Calculated properties

When CaNi$_{2}$Sn$_{2}$O$_{7}$ (I4/mmm, no. 139) is calculated with PBEsol+U (remark: not the ground state), the magnetic moment is 0.3 μB per atom.
We ran DFT (PBEsol) on Cu$_{2}$NiSnO$_{4}$ (P2/m, no. 10) and found that its magnetic moment is 0.2 μB per atom.
When SrNi (P63/mmc) (on the lattice of BaNi) is calculated with HSE03, the magnetic moment is 0.2 μB per atom.
When VMoF$_{6}$ (R-3, no. 148) (ε_[11-20] = +1.5%, uniaxial) is calculated with r2SCAN meta-GGA, the magnetic moment is 0.6 μB per atom.
When Ni3Au3Ag2 (Fmm2) is calculated with AM05 (remark: doubtful), the magnetic moment is 0.1 μB per atom.
When HfVS$_{2}$Se$_{2}$ (P2/m, no. 10) is calculated with rVV10, the magnetic moment is 0.2 μB per atom.
We ran DFT-LDA on CrSiTe$_{3}$ (R-3, no. 148) and found that its magnetic moment is 0.6 μB per atom. In the lab, it shows a saturation moment per atom of 0.572 μB (single crystal, 2 K, SQUID magnetometry).
When CuPtF6 (R-3) (-2% uniaxial strain along [0001]) is calculated with r2SCAN meta-GGA, the magnetic moment is 0.1 μB per atom.
We ran DFT-LDA on Mn$_{2}$Fe$_{4}$Al$_{3}$In$_{3}$ (I4/mmm, no. 139) and found that its magnetic moment is 1.1 μB per atom.
When VFeCoAl (F-43m, no. 216) is calculated with DFT (PBEsol), the magnetic moment is 0.2 μB per atom.
We ran rSCAN on ScVF$_{6}$ (Fm-3m, no. 225) and found that its magnetic moment is 0.2 μB per atom.
When rhombohedral LaFeO$_{3}$ (R-3c, no. 167) ((0001)-plane biaxial strain: +2.4%, cell clamped out of plane) is calculated with BEEF-vdW, the magnetic moment is 0.8 μB per atom. In experiments on unstrained LaFeO3 (orthorhombic perovskite, Pnma), the saturation moment per atom is 0.0088 μB (single crystal, in a saturating field, weak ferromagnetic moment of canted antiferromagnet, bulk).
We ran r²SCAN+rVV10 on Fe$_{2}$CrCSn (P4/mmm, no. 123) (uniaxially strained by +3% along [001], zero transverse strain) and found that its magnetic moment is 1.4 μB per atom.
We ran r2SCAN meta-GGA on Co1 Ir1 Ni2 Si2 (P4mm) (in the IrPdNi2Si2 lattice) and found that its magnetic moment is 0.3 μB per atom.
When Rh$_{3}$NiGa$_{2}$ (Cmmm, no. 65) is calculated with DFT (PBEsol), the magnetic moment is 0.2 μB per atom.
We ran SOGGA on FeCo$_{2}$Ga (Fm-3m, no. 225) and found that its magnetic moment is 1.2 μB per atom. Experimentally, it has a saturation moment per atom of 1.26 μB.